{"compound": "Zr2Sc13N16", "space_group": "I4/mmm", "method": "DFT-r2SCAN", "remark": "the magnetic order is undecided", "net magnetization [μB per atom]": 0.03}
{"compound": "DyICl2", "space_group": "C2/m", "method": "optB86b-vdW", "crystallographic density D_x [g/cm³]": 4.40, "formation energy with respect to competing phases [meV atom⁻¹]": 31}
{"compound": "K7La5H2O10", "space_group": "P-3m1", "method": "DFT-HSE06", "computed energy band gap [eV]": 4.72}
{"compound": "TaRuSi", "space_group": "Pnma", "system": "(112) surface", "method": "DFT-r2SCAN", "E_surf [J m⁻²]": 2.38}
{"compound": "AlCu2O2", "space_group": "P-3m1", "method": "DFT-r2SCAN", "formation enthalpy [eV/atom]": -1.72}
{"compound": "GeS2", "space_group": "P4_2/nmc", "method": "DFT-HSE06", "computed energy band gap [eV]": 2.27, "experimental value": "GeS2 (amorphous): optical gap = 3.2 eV (298 K, approximate)"}
{"compound": "BaSrAlNbO6", "space_group": "F-43m", "system": "interstitial F", "method": "the study of a defect (r2SCAN, against HSE06's band edges)", "defect formation enthalpy at mid-gap E_F under the growth conditions most favourable to the defect [eV]": 3.89, "formation energy of interstitial F at mid-gap, referenced to elemental F [eV]": 0.08}
{"compound": "YBi7W2Te2O24", "space_group": "P1", "system": "neutral O vacancy", "method": "r2SCAN+U", "total magnetic moment difference (cell with one vacancy minus perfect cell) [Bohr magnetons]": 0.00}
{"compound": "orthorhombic NiNdO3", "system": "(001) surface plane", "method": "DFT-r2SCAN", "work function [eV]": 5.73}
{"compound": "Mg11BeSnSi11As24", "space_group": "P1", "method": "r2SCANh", "net magnetization [μB per atom]": 0.00}
{"compound": "Mg6SiO8", "space_group": "Fm-3m", "method": "DFT-r2SCAN", "G [GPa]": 121, "Young's modulus (Y) [GPa]": 289}
{"compound": "SiC", "space_group": "Pnma", "method": "DFT-r2SCAN", "crystallographic density D_x [g/cm³]": 3.17, "formation energy with respect to competing phases [meV atom⁻¹]": 47, "cohesive energy of the solid [eV/atom]": 6.39, "experimental value": "SiC (phase not stated): cohesive energy = 6.34 eV per atom (bulk 3D crystal); SiC (α, P63mc): density = 3190 kg/m³, or 3.19 g/cm³ (ceramic)"}
{"compound": "Nb4Ti4Sc2NaN11", "space_group": "P-3m1", "system": "(0001) surface plane, slab: large", "method": "DFT-r2SCAN", "adsorption energy E_ads of O at the r2SCAN level [eV]": 2.03}
{"compound": "ZnAu3", "space_group": "I4/mmm", "system": "(114) surface plane", "method": "DFT-r2SCAN", "work function [eV]": 5.03}
{"compound": "ReCo2Ni2", "space_group": "C2/m", "method": "DFT-r2SCAN", "G [GPa]": 119, "Young's modulus (Y) [GPa]": 309}
{"compound": "Fe3MnSiTe2Cl2", "space_group": "P3m1", "system": "double counting: fixed, kelvin: 600", "method": "r2SCAN+DMFT at 600 K with a fixed double counting, paramagnetic", "band gap of the paramagnetic state from DMFT [eV]": 0.0, "maximum persistent local magnetic moment along one axis in the paramagnetic state (DMFT) [Bohr magnetons]": 4.79, "largest single-axis instantaneous local moment from dynamical mean-field theory [Bohr magnetons]": 4.81}
{"compound": "Ca15Rh(O2)16", "space_group": "I4/mmm", "method": "PBE0", "remark": "the magnetic order is undecided", "net magnetization [μB per atom]": 0.06}
{"compound": "In3LaTe6", "space_group": "P4/ncc", "method": "r2SCAN+rVV10", "volume [Å^3/atom]": 35.8}
{"compound": "CsSc4Ir12Zn2Sn2", "space_group": "P4/mmm", "method": "DFT-r2SCAN", "G [GPa]": 61, "Young's modulus (Y) [GPa]": 151}
{"compound": "Cr2Sc2C3", "space_group": "C2/m", "method": "DFT-r2SCAN", "G [GPa]": 94, "Young's modulus (Y) [GPa]": 239}
{"compound": "AlGaSr2", "space_group": "Amm2", "method": "r2SCAN+rVV10", "G [GPa]": 18, "Young's modulus (Y) [GPa]": 46}
{"compound": "MoO3", "space_group": "P31c", "system": "(10-11) surface plane", "method": "r2SCAN+U", "E_surf [J m⁻²]": 0.44}
{"compound": "Ti10Sr12GeSiO36", "space_group": "P2/m", "system": "(10-3) surface plane", "method": "DFT-r2SCAN", "E_surf [J m⁻²]": 1.26}
{"compound": "In2Cd2Se5", "space_group": "Pm", "method": "r2SCAN+rVV10", "volume [Å^3/atom]": 27.9}
{"compound": "NaCl-type SnTe", "method": "r2SCAN+rVV10", "volume [Å^3/atom]": 31.7, "experimental value": "volume = 31.55 Å³/atom (diffraction)"}
{"compound": "Ni5Li2O6", "space_group": "P-3m1", "method": "r2SCANh", "remark": "the magnetic order is undecided", "largest local moment [Bohr magnetons]": 1.68, "saturation magnetisation μ_0M_s [T]": 0.00, "FM stabilisation energy against the most favourable competing order [meV per magnetic atom]": -95}
{"compound": "Hf3AlLaSr5Ge2O18", "space_group": "C2", "system": "(100) surface plane, against: GaN", "method": "band alignment (HSE06, as a correction to r2SCAN)", "remark": "about 1.2 eV less on a face of like energy", "HSE06 valence band offset (hole barrier) from GaN [eV]": 1.04, "HSE06 limiting barrier height from GaN at the most stable surface [eV]": 1.04}
{"compound": "chalcopyrite CdSiAs2", "system": "(110) surface plane", "method": "DFT-r2SCAN", "E_surf [J m⁻²]": 0.62}
{"compound": "Rh2SmSi2", "space_group": "I4/mmm", "system": "(001) surface plane", "method": "DFT-r2SCAN", "E_surf [J m⁻²]": 1.60}
{"compound": "HfO2", "space_group": "R-3", "method": "SCAN", "computed smallest valence-to-conduction band separation at the same k-point [eV]": 4.88, "experimental value": "HfO2 (monoclinic, P21/c): smallest direct gap = 5.61 eV (powder, 300 K, diffuse reflectance)"}
{"compound": "ZrSm2PbO7", "space_group": "Ama2", "method": "DFT-HSE06", "remark": "4f levels left out", "computed energy band gap [eV]": 3.53}
{"compound": "AgLuSe2", "space_group": "Pnma", "method": "DFT-HSE06", "volume [Å^3/atom]": 24.8}